* Mg3NF3 (space group Pm-3m): PBEsol a-axis lattice constant 4.210 Å, density ρ 3.202 g/cm3, average nearest-neighbor distance ⟨dNN⟩ 2.105 Å, shortest Mg–neighbor distance in the first coordination shell 2.105 Å, longest Mg bond length in the first coordination shell 2.105 Å; vs experimental value: a = 4.216 Å (cubic, powder X-ray diffraction), density = 3.18 g/cm³ (cubic, X-ray density, powder X-ray diffraction)
* Pt (space group Fm-3m): PBEsol a-axis lattice constant 3.912 Å, density ρ 21.64 g/cm3, average nearest-neighbor distance ⟨dNN⟩ 2.767 Å, mean bond length at the Pt site for 12-fold coordination 2.767 Å; vs experimental value: a = 3.924 Å (cubic), density = 21.45 g/cm³ (native platinum)
* Pd (space group Fm-3m), at 2 GPa: AM05 average DOS within approximately ±0.2 eV of the Fermi level 2.121 states/eV per atom, ⟨vF⟩ 2.995 10⁵ m/s, Drude plasma energy ħω_p averaged over directions 7.522 eV, orientation-averaged ρλ product 4.054 10⁻¹⁶ Ω m²; vs experimental value: Pd (Fm-3m) at ambient pressure: plasma energy = 5.67 eV (from infrared Drude fit, optical)
* SiGe (space group P-3m1), biaxial ε∥ = +3%, (0001) plane: HSE06 calculated bandgap energy 0.24 eV; vs experimental value: Si0.5Ge0.5 (alloy, amorphous): optical gap = 1.43 eV (film, hydrogenated a-Si,Ge:H, about 50 at.% Ge, magnetron sputtered, Tauc plot)
* zinc-blende ZnS: PET-OMAD-S (machine-learned potential) formation energy -0.83 eV per atom; vs experimental value: formation enthalpy = -205 kJ/mol (zincblende, 298 K)
* K3NaH4 (space group Pm-3m): PBEsol Hill shear modulus 12.37 GPa, isotropic Young's modulus in the Voigt–Reuss–Hill (VRH) scheme 29.68 GPa, frequency of the highest optical mode at Γ in the computed cell 712.1 1/cm, Poisson's ratio from the Hill-averaged bulk and shear moduli 0.200, polycrystalline longitudinal sound velocity 4.713 km s⁻¹, aggregate shear-wave velocity VS 2.887 km s⁻¹
* rock-salt TaC, under an applied pressure of 7.5 GPa: PBEsol bulk modulus K 378 GPa; vs experimental value: TaC (rock salt, Fm-3m) at ambient pressure: bulk modulus = 283 GPa (single crystal, from measured single-crystal elastic constants)
* GaB2As2Sb (space group I-4m2): PBEsol density ρ 5.606 g/cm3, average nearest-neighbor distance ⟨dNN⟩ 2.213 Å, a-axis lattice constant 3.675 Å, cell parameter along the c axis 15.92 Å, mean bond length between the B site and its 4 nearest neighbours 2.210 Å
* In2AlNAs2 (space group I-4m2): PBEsol volume per atom 21.7 A^3/atom
* VZn3 (space group Pm-3m), under an applied pressure of 2 GPa: PBEsol volume per atom 13.2 A^3/atom; vs experimental value: VZn3 (Pm-3m) at ambient pressure: volume = 14.24 Å³/atom (diffraction)
* delafossite LaCuO2 (space group R-3m): PBEsol volume per atom 17.7 A^3/atom; vs experimental value: volume = 18.10 Å³/atom (diffraction)
* MoV2 (space group Fd-3m): MACE-MPA-0 (machine-learned potential) polycrystalline longitudinal sound velocity 6.323 km s⁻¹, aggregate shear-wave velocity VS 3.083 km s⁻¹, elastic Debye temperature θD 425.8 K
* WTiCSi (space group Pmm2): PBEsol bulk modulus K 209 GPa
* AlN, under an applied pressure of 4.5 GPa: PBE0@PBE calculated bandgap energy 6.38 eV; vs experimental value: AlN (wurtzite, P63mc) at ambient pressure: band gap = 6.2 eV (300 K, direct)
* antifluorite Rb2S (space group Fm-3m): PBEsol volume per atom 37.7 A^3/atom; vs experimental value: volume = 37.31 Å³/atom (diffraction)
* Pt2Ga3 (space group P-3m1), using the Pt2Al3 cell parameters: PBEsol electron-phonon resistivity at 300 K 15.2 μΩ·cm
* CoNiSi4 (space group R-3m): PBEsol volume per atom 12.6 A^3/atom
* D022 VAl3, biaxial ε∥ = +2%, (001) plane: PW91 (remark: doubtful) average DOS within approximately ±0.2 eV of the Fermi level 0.221 states/eV per atom
* AlBP2 (space group P3m1): PBE volume per atom 16.1 A^3/atom
* YP (space group Fm-3m): PBE volume per atom 22.7 A^3/atom; vs experimental value: volume = 22.69 Å³/atom (diffraction)
* PbHg2 (space group P6/mmm), using the NaHg2 cell parameters: LDA average DOS within approximately ±0.2 eV of the Fermi level 0.335 states/eV per atom, ⟨vF⟩ 10.97 10⁵ m/s
* alpha-Ta2C (space group P-3m1), at 3 GPa: PBEsol average DOS within approximately ±0.2 eV of the Fermi level 0.239 states/eV per atom, Hill shear modulus 154.0 GPa, isotropic Young's modulus in the Voigt–Reuss–Hill (VRH) scheme 391.5 GPa, C11 511.7 GPa, C12 178.6 GPa, C13 160.4 GPa
* gamma-TiAl, superlattice with a 1 + 1 repeat: r²SCAN c-axis resistivity scaling figure of merit (ρ0λ) 10.63 10⁻¹⁶ Ω m²
* GaAl2N3 (space group P3m1): GW (G0W0@PBE) calculated bandgap energy 4.22 eV; vs experimental value: GaAl2N3 (alloy, P63mc): band gap = 4.87 eV (film, optical transmittance and reflectance)